First-principles data

formula & symmetry & case & method & remark & result & lab value \\
\hline
zinc indium bismuth telluride ZnInBiTe & R3m, no. 160 & - & r2SCAN+D3(BJ) & - & density of states within about 0.2 eV of the Fermi level 0.026 states/eV per atom & - \\
beryllium mercury sulfide BeHg$_3$S$_4$ & P-43m, no. 215 & under 1 GPa pressure & r2SCAN & - & electron effective mass 0.12 electron masses & - \\
Mg-Ti-Pt compound MgTi$_3$Pt$_4$ & R-3m, no. 166 & at the lattice parameters of MgTi$_3$Co$_4$ & PBEsol+DMFT & - & largest lasting moment of a d shell in the paramagnet 0.178 μB; largest instantaneous moment of a d shell 1.634 μB; mass enhancement of the quasiparticles 1.119 & - \\
niobium tin sulfide NbSn$_2$S$_6$ & C2/m, no. 12 & - & r2SCAN+D3(BJ) & - & mean distance from the Nb site to its 6 nearest neighbours 2.491 Å & - \\
C$_{12}$H$_8$N$_4$O$_2$ & C2/m, no. 12 & - & SevenNet-l3i5+D3(BJ) (machine-learned potential) & - & volume 10 Å³ per atom & volume = 9.90 Å³/atom (173 K, diffraction) \\
Mo-Co compound MoCo$_7$ & Pmmm, no. 47 & - & SevenNet-0 (machine-learned potential) & without LO-TO splitting & highest zone-center phonon 290 cm⁻¹ & - \\
Na3ReH6 & Fm-3m & - & SCAN & - & magnetic moment 0.2 μB per atom & - \\
RuIrNi$_4$Al$_2$C & P4/mmm, no. 123 & +3.6% uniaxial deformation along [110] & SCAN & - & calculated band gap 0.0 eV & - \\
BaVSe$_2$H & P4/mmm, no. 123 & - & HSE06 & not the ground state & magnetic moment 0.0 μB per atom & - \\
Cu$_4$CdSi$_2$S$_7$ & C2, no. 5 & - & evGW@r2SCAN & - & calculated band gap 2.2 eV & - \\
strontium titanium ruthenium oxide Sr$_2$TiRuO$_6$ & I4/mmm, no. 139 & - & HSE06 & - & magnetic moment 0.2 μB per atom & - \\
carbon dioxide (CO$_2$) & P6$_2$22, no. 180 & - & rev-vdW-DF2 & - & calculated band gap 6.4 eV & - \\
nickel germanate (Ni$_2$GeO$_4$) & Fd-3m, no. 227 & +3% uniaxial deformation along [110] & r2SCANh & - & largest spin moment on one atom 1.708 μB & unstrained Ni2GeO4 (spinel, Fd-3m): ordered moment = 2.2 μB (for Ni, neutron diffraction) \\
Sn$_8$TeSe$_7$ & Cm, no. 8 & - & LDA & - & hole mass (harmonic mean over directions) 0.394 m_e & - \\
LaInMgTeSe$_2$ & Pm, no. 6 & - & r2SCAN & - & hole mass (harmonic mean over directions) 0.491 m_e & - \\
Co-Cu compound Co$_5$Cu & P-6m2, no. 187 & - & r2SCAN & - & volume 11 Å³ per atom & - \\
Ti$_2$S$_3$Te & P3m1, no. 156 & - & rVV10 & - & elastic constant C33 47.27 GPa; elastic constant C44 11.12 GPa; Poisson's ratio (Hill average) 0.256 & - \\
Fe-Pt-Pd-Ni compound Fe$_2$PtPdNi$_4$ & P4/mmm, no. 123 & - & LDA & - & lowest optical phonon at the zone centre (negative if imaginary) 121.8 cm⁻¹ & - \\
barium zirconium lead oxide BaZrPb$_2$O$_6$ & P4mm, no. 99 & - & optPBE-vdW & - & volume 16 Å³ per atom & - \\
yttrium indium gallium nitride Y$_2$InGa$_2$N$_5$ & I4mm, no. 107 & - & PBEsol & - & electron effective mass 0.23 electron masses & - \\
titanite-type CaGe$_2$O$_5$ & C2/c, no. 15 & - & PET-MAD-S 1.6 (machine-learned potential) & - & volume 11 Å³ per atom & CaGe2O5 (P1): volume = 11.28 Å³/atom (diffraction) \\
strontium indium tin oxide SrIn$_2$SnO$_6$ & R-3, no. 148 & biaxially strained by +0.5% in the (0001) plane & HSE06 & - & lattice constant a 5.557 Å; lattice constant c 17.59 Å; density 5.633 g/cm³; mean distance to the nearest neighbour 2.148 Å; shortest distance from Sr to its first shell of neighbours 2.566 Å; longest distance from Sr to its first shell of neighbours 2.566 Å & - \\
hexagonal delafossite ScCuO$_2$ & - & - & HSE06 & - & lattice constant a 3.229 Å; lattice constant c 11.40 Å; density 4.532 g/cm³; mean distance to the nearest neighbour 1.908 Å; shortest distance from Cu to its first shell of neighbours 1.837 Å; longest distance from Cu to its first shell of neighbours 1.837 Å & a = 3.216, c = 11.408 Å (50 K, diffraction) \\
strontium scandium indium oxide Sr$_2$ScIn$_3$O$_8$ & R-3m, no. 166 & - & r2SCAN & - & formation energy -2.5 eV per atom & - \\